First-principles data

[HSE06 hybrid DFT] ZrSrO₃ [C2/c, monoclinic]: mean atomic volume = 16 Å³/atom [experimental value: ZrSrO3 (Pnma): volume = 13.79 Å³/atom (diffraction)]
[HSE06 hybrid DFT] CuYMg₁₁ [C2/m, monoclinic]: D(E) averaged from about 0.4 eV below to about 0.4 eV above EF = 0.370 states/eV per atom